| Formula | Space group | Case | Functional | Remark | Result | experimental value |
|---|---|---|---|---|---|---|
| Mg2N4SiSn | #82 | point defect C(N), 1-in-20 replacement | PET-OMat-S (machine-learned potential) | - | ΔE_sub 3.72 eV | - |
| zinc oxide | - | (10-10) slab, slab thickness = 8.4 Å | DFT-PBE | - | electron affinity (EA) 4.66 eV | electron affinity = 4.6 eV ((10-10) face) |
| Sb2Se2Te | #160 | ultrathin sheet, 3 ML | DFT (LDA) | doubtful | electron affinity (EA) 4.58 eV | - |
| ordered Ta0.5Nb0.5W | #10 | - | DFT-PBE | - | cell parameter a 2.811 Å; unit-cell parameter b 4.570 Å; length of lattice vector c 5.365 Å; conventional unit-cell parameter β 99.72 deg | - |
| lanthanum copper oxytelluride | #129 | (100) slab, slab thickness = 6.2 Å | DFT-PBEsol | - | electron affinity (EA) 2.25 eV | - |
| TiNbN2 | I41/amd | (001) surface, 4.3 Å film | optB86b-vdW | doubtful: it includes the strain energy of another functional's geometry | surface energy 1.68 J/m^2 | - |
| C54 titanium disilicide | - | (010) slab, slab thickness = 8.2 Å | DFT-PBE | - | work function Φ 4.51 eV | TiSi2 (Fddd): work function = 3.95 eV |
| ZnGeHf2O6 | R3 | - | DFT (LDA) | - | formation energy -2.90 eV per atom | - |